MnNbI6 (R3) | r2SCAN+U+rVV10 (remark: the magnetic order is undecided) | largest site-resolved magnetic moment: 4.60 μB | saturation magnetisation μ_0M_s: 0.24 T | modulus of the electron spin polarization P(E_F): 100 % | lowest energy among non-FM spin configurations, referenced to FM: -7 meV per magnetic atom
Fe₂MgAs₂ (P2/c) | r2SCAN | largest site-resolved magnetic moment: 3.05 μB | saturation magnetisation μ_0M_s: 0.00 T | modulus of the electron spin polarization P(E_F): 0.0 % | lowest energy among non-FM spin configurations, referenced to FM: -81.7 meV per magnetic atom
VMnF₄ (Cmmm) | r2SCAN+U | largest site-resolved magnetic moment: 4.26 μB | saturation magnetisation μ_0M_s: 0.30 T | lowest energy among non-FM spin configurations, referenced to FM: -9 meV per magnetic atom
MnNi₂TeO₆ (R3) | r2SCAN+U | largest site-resolved magnetic moment: 4.16 μB | saturation magnetisation μ_0M_s: 0.54 T | lowest energy among non-FM spin configurations, referenced to FM: -13.2 meV per magnetic atom
Rb4Fe10O17 (R3) | r2SCAN | largest site-resolved magnetic moment: 3.88 μB | saturation magnetisation μ_0M_s: 0.00 T | lowest energy among non-FM spin configurations, referenced to FM: -339 meV per magnetic atom
inverse spinel Mn₂NiO₄ (P4₁22) | r2SCAN | largest site-resolved magnetic moment: 3.81 μB | saturation magnetisation μ_0M_s: 0.96 T | lowest energy among non-FM spin configurations, referenced to FM: -67 meV per magnetic atom [measured: Mn2NiO4 (spinel, Fd-3m): saturation moment per atom 0.25 μB]
Fe₂Ca₃O₅ (C2) | r2SCAN+U (remark: the magnetic order is undecided) | largest site-resolved magnetic moment: 3.44 μB | saturation magnetisation μ_0M_s: 0.00 T | lowest energy among non-FM spin configurations, referenced to FM: -6 meV per magnetic atom
TcMo₂O₈ (C2/m) | HSE06+D3 | largest site-resolved magnetic moment: 1.61 μB | saturation magnetisation μ_0M_s: 0.00 T | lowest energy among non-FM spin configurations, referenced to FM: -45 meV per magnetic atom
Cu₂GdI₅ (I4/m) | r2SCAN | largest site-resolved magnetic moment: 7.00 μB | saturation magnetisation μ_0M_s: 0.00 T | lowest energy among non-FM spin configurations, referenced to FM: -2 meV per magnetic atom
U2O3 (P-3m1) | r2SCAN | largest site-resolved magnetic moment: 2.05 μB | saturation magnetisation μ_0M_s: 0.00 T | modulus of the electron spin polarization P(E_F): 0.0 % | lowest energy among non-FM spin configurations, referenced to FM: -101 meV per magnetic atom
SrAg6O8 (Fm-3m) | r2SCANh | largest site-resolved magnetic moment: 0.05 μB | saturation magnetisation μ_0M_s: 0.03 T
WVSe₂Cl₂ (P3m1) | r2SCAN+rVV10 | largest site-resolved magnetic moment: 2.33 μB | saturation magnetisation μ_0M_s: 0.00 T | lowest energy among non-FM spin configurations, referenced to FM: -177 meV per magnetic atom
wurtzite CrN | r2SCAN | largest site-resolved magnetic moment: 1.98 μB | saturation magnetisation μ_0M_s: 0.00 T | modulus of the electron spin polarization P(E_F): 0.0 % | lowest energy among non-FM spin configurations, referenced to FM: -15 meV per magnetic atom [measured: CrN (phase not stated): ordered moment 2.4 μB (for Cr, 77 K)]
CrSbS₃ (Pnma) | r2SCAN | largest site-resolved magnetic moment: 2.76 μB | saturation magnetisation μ_0M_s: 0.33 T | lowest energy among non-FM spin configurations, referenced to FM: 1 meV per magnetic atom [measured: ordered moment 2.37 μB (for Cr, neutron powder diffraction)]
W₄VC₅ (P6̄m2) | r2SCAN | largest site-resolved magnetic moment: 0.52 μB | saturation magnetisation μ_0M_s: 0.00 T | modulus of the electron spin polarization P(E_F): 0.0 % | lowest energy among non-FM spin configurations, referenced to FM: 0.0 meV per magnetic atom
PdRhO4 (Cmmm) | PBEsol (remark: the magnetic order is undecided) | largest site-resolved magnetic moment: 0.29 μB | saturation magnetisation μ_0M_s: 0.00 T | modulus of the electron spin polarization P(E_F): 0.0 % | lowest energy among non-FM spin configurations, referenced to FM: -3 meV per magnetic atom